Simulation summary

LuCuSn (No. 186) (under biaxial strain of +1.6% in the (10-10) plane, other dimensions fixed) was studied in PBE+rVV10L, where its electronic density of states near the Fermi level (within about 0.2 eV) equals 0.155 states/eV per atom. Experiment gives unstrained WSe2 (2H, P63/mmc) a band gap of 1.3 eV (time-resolved ARPES). 2H-tungsten diselenide (under biaxial strain of +1.5% in the (0001) plane) was studied in rev-vdW-DF2, where its calculated energy band gap equals 0.91 eV. Within MACE-MPA-0 (machine-learned potential), SmSbTe (No. 129) (under biaxial strain of +2% in the (110) plane) is found to have a strain energy E_s of 9.517 meV per atom and a mean in-plane normal stress in the tension-positive convention of 2.477 GPa. Within PET-OMat-S (machine-learned potential), In6AsSb5 (No. 115) (remark: without LO-TO splitting) is found to have a top zone-centre optical mode of 186 1/cm. Within PBEsol, spinel zinc indate (No. 227) (+1% [110] uniaxial strain) is found to have a density ρ of 6.665 g/cm3, an average distance from each atom to its closest neighbor of 2.070 Å, a shortest O–neighbor distance in the first coordination shell of 2.022 Å, a maximum distance from O to its first-shell neighbors of 2.189 Å and an average transverse strain of -0.317 %. Within MS2, W2Nb2Si3Ge (No. 25) is found to have an electronic density of states near the Fermi level (within about 0.2 eV) of 0.531 states/eV per atom. A15 V3As (under biaxial strain of +1.5% in the (110) plane) was studied in r2SCAN (remark: without LO-TO splitting), where its top zone-centre optical mode equals 309 1/cm. A freestanding sheet of potassium iodide was studied in LDA, where its ionization potential equals 5.97 eV. ZnLa2P2Te (No. 187) was studied in PBE, where its lowest zone-center optical phonon frequency (negative if imaginary) equals 35.94 1/cm. Within PBE, ZrVSi2 (No. 26) (remark: doubtful: it includes the strain energy of another functional's geometry) is found to have a formation enthalpy of -0.57 eV atom⁻¹. vanadium carbide (No. 225) (in the TaC lattice) was studied in WC, where its density of states at the Fermi level equals 0.806 states/eV per atom, its mean magnitude of the group velocity on the Fermi surface equals 3.562 10⁵ m/s and its maximum local spin moment equals 0.000 μ_B. Within GW (G0W0@PBE), cubic lead titanate (No. 221) is found to have a calculated smallest valence-to-conduction band gap at the same k-point of 2.837 eV. Experiment gives CuSn (P63/mmc) a volume of 19.33 Å³/atom (diffraction). Within PBE, CuSn (No. 221) is found to have a volume of 19.1 Å³/atom. A sheet of MoS2 (+1.5% uniaxial strain along a shortest lattice vector) was studied in PBE, where its harmonic average of the effective mass of holes over crystal directions equals 2.726 m_0, its strain energy E_s equals 2.245 meV per atom and its uniaxial stress (tension positive) equals 1.737 N/m. In experiments on Zr3N4 (phase not stated), the band gap is 2.2 eV (approximate value). Within HSE06@PBE, zirconium(IV) nitride (No. 220) is found to have a calculated energy band gap of 2.73 eV. Within PBEsol, BeS2 (Cccm) (+1.5% biaxial strain in the (001) plane) is found to have a maximum distance from S to its first-shell neighbors of 2.114 Å and a lattice strain Δd/d_0 of the (001) planes of -1.029 %. Within CHGNet 0.3.0 (machine-learned potential), vanadium(III) oxyfluoride (No. 14) is found to have a volume of 10.8 Å³/atom. When MoIr (Pmma) is measured, the volume is 14.64 Å³/atom (diffraction). Within rSCAN, MoIr (R-3m) is found to have a volume of 14.9 Å³/atom. MoPt2-type VNi2 (-2% [100] uniaxial strain) was studied in PBEsol, where its electronic density of states near the Fermi level (within about 0.2 eV) equals 0.811 states/eV per atom, its mean magnitude of the group velocity on the Fermi surface equals 3.706 10⁵ m/s, its strain energy E_s equals 3.351 meV per atom and its uniaxial stress σ (positive in tension) equals -5.210 GPa. Within LDA, a sheet of PbO (+1% biaxial strain in its plane) is found to have a calculated smallest valence-to-conduction band gap at the same k-point of 2.891 eV. AgCuAu2Sn2 (No. 71) (+0.75% [001] uniaxial strain) was studied in PBE, where its maximum distance from Sn to its first-shell neighbors equals 3.114 Å. A sheet of SnPtS4 (+1% uniaxial strain along a shortest lattice vector) was studied in HSE06, where its ionization potential equals 6.84 eV. Within r2SCAN, TaNbAl10 (No. 149) (under biaxial strain of +2.25% in the (0001) plane, other dimensions fixed) is found to have a strain energy E_s of 12.20 meV per atom and a mean in-plane normal stress in the tension-positive convention of 5.231 GPa. Pb2CdAs2 (No. 36) ([100], [001] shear strain component = +4.5%) was studied in PBE0@PBE, where its calculated smallest valence-to-conduction band gap at the same k-point equals 1.292 eV.